DFT results

Within MN15, Na substituting for Li in LiThNSe (R-3m) (1 in 8) is found to have a calculated widest gap near the Fermi level of 4.104 eV and a calculated gap between filled and empty levels of 4.104 eV.
Measurements on La2MoO6 (I41/acd) find an optical gap of 3.65 eV (at an unstated temperature, by reflection spectroscopy, on a powder). Within hybrid DFT (HSE06), Ru on the Mo site in La2MoO6 (I41/acd) (1 in 4) is found to have a calculated widest gap near the Fermi level of 2.322 eV, a calculated gap between filled and empty levels of 2.322 eV, a net spin moment of the cell of 2 μB and a largest spin moment on one atom of 1.159 μB.
Within hybrid DFT (HSE06), neutral Al on the Mg site in MgAl2Se4 (I-4) (56-atom cell) is found to have a calculated widest gap near the Fermi level of 3.404 eV and a calculated gap between filled and empty levels of 0.000 eV.
Sr2GeO4 (Fddd) was studied in hybrid DFT (HSE06), where its calculated widest gap near the Fermi level equals 5.238 eV and its calculated gap between filled and empty levels equals 5.238 eV.
Ga substituting for Pb in Pb2Ti3O8 (P-1) (1 in 4) was studied in DFT (PBEsol) (remark: doubtful: the moment doesn't fit the electron count, so bands are partly filled on this k-mesh), where its calculated widest gap near the Fermi level equals 1.901 eV and its calculated gap between filled and empty levels equals 0.000 eV.
Within CAM-B3LYP, a neutral S-on-Hg antisite in BeCdHgS3 (P3m1) (24-atom cell) (remark: doubtful) is found to have a calculated widest gap near the Fermi level of 3.643 eV.
F substituting for S (site 2 of 3) in V5S8 (C2/m) (1 in 16) was studied in HSE12, where its calculated widest gap near the Fermi level equals 0.983 eV, its calculated gap between filled and empty levels equals 0.983 eV, its net spin moment of the cell equals 19 μB and its largest spin moment on one atom equals 1.937 μB.
Within CAM-B3LYP, a neutral B vacancy (next to 2 As and 2 P) in B4P2AsSb (Pmm2) (32-atom cell) (remark: doubtful) is found to have a calculated widest gap near the Fermi level of 1.580 eV, a net spin moment of the cell of 0.250 μB and a largest spin moment on one atom of 0.060 μB.
Hf2ZrTiAsS7 (P1) (close pair) was studied in HSE06+D3(BJ), where its calculated widest gap near the Fermi level equals 0.462 eV and its calculated gap between filled and empty levels equals 0.462 eV.
As measured, undoped ZrSiO4 (body-centred tetragonal, I41/amd) has a band gap of 6.5 eV (approximate). Within DFT (r2SCAN), Cr on the Zr site in reidite (ZrSiO4) (I41/a) (1 in 8) is found to have a calculated widest gap near the Fermi level of 1.311 eV and a calculated gap between filled and empty levels of 0.365 eV.
Within HSEsol, AgZn3InS5 (P1) is found to have a calculated widest gap near the Fermi level of 2.334 eV and a calculated gap between filled and empty levels of 2.334 eV.
Within hybrid DFT (HSE06), Si on the P site (6-fold site) in KP (P212121) (1 in 16) is found to have a calculated widest gap near the Fermi level of 0.898 eV, a calculated gap between filled and empty levels of 0.898 eV, a net spin moment of the cell of 1 μB and a largest spin moment on one atom of 0.207 μB.
Lu2GeSiO7 (Cm) was studied in BLYP+D3, where its calculated widest gap near the Fermi level equals 4.441 eV and its calculated gap between filled and empty levels equals 4.441 eV.
Ag on the Hg site in BeHg2Te3 (Cm) (1 in 12) was studied in DFT (PBEsol), where its calculated widest gap near the Fermi level equals 0.458 eV and its calculated gap between filled and empty levels equals 0.000 eV.
Within DFT (r2SCAN), La4Zr3O12 (R-3) is found to have a calculated widest gap near the Fermi level of 4.520 eV and a calculated gap between filled and empty levels of 4.520 eV.
Zr on the Hf site in HfV2MoO10 (Pmn21) (1 in 4) was studied in DFT (PBEsol), where its calculated widest gap near the Fermi level equals 2.012 eV and its calculated gap between filled and empty levels equals 2.012 eV.